First-principles data

Q: What does B3LYP give for cubic HfGeSi4N8 (F-43m, cubic)?
A: The calculated lowest direct band-gap energy E_dir is 5.073 eV.

Q: What does rev-vdW-DF2 give for tetragonal SnMgGe2O4 (I4mm, tetragonal) (at 1 GPa)?
A: The calculated lowest direct band-gap energy E_dir is 1.546 eV.

Q: What does DFT (PBEsol) give for orthorhombic CuNa2P (Cmcm, orthorhombic)?
A: The formation enthalpy is -0.35 eV/atom.

In the lab, unstrained NbSe2Br2 (C2/m) shows a volume of 25.58 Å³/atom (293 K, diffraction).
Task: estimate the SevenNet-l3i5+D3(BJ) (machine-learned potential) result for NbSe2Br2 (C2/m) (+3.6% biaxial strain in the (001) plane).
Answer: average volume per atom 26.4 Å³/atom

Task: estimate the DFT (PBEsol) result for rhombohedral TiSi4C5 (R3m, rhombohedral) (+2% biaxial strain in the (0001) plane).
Answer: length of lattice vector a 3.176 Å, lattice parameter c 38.46 Å, mass density 3.267 g/cc, average nearest-neighbor distance 1.910 Å, minimum first-shell distance around C 1.884 Å and distance from carbon to the furthest atom in its first coordination sphere 2.055 Å

Task: estimate the hybrid DFT (HSE06) result for cubic RuTiPb2O6 (Fm-3m, cubic).
Answer: magnetization M 0.20 μ_B/atom

Task: estimate the DFT (LDA) result for trigonal AlB5N4P2 (P3m1, trigonal) (remark: doubtful: it includes the strain energy of another functional's geometry).
Answer: formation enthalpy -0.38 eV/atom

Q: What does DFT (PBEsol) give for tetragonal ordered Mo0.5W0.5Se3 (P4mm, tetragonal) (remark: doubtful)?
A: The N(E) within ~0.2 eV of EF is 0.322 states/eV per atom.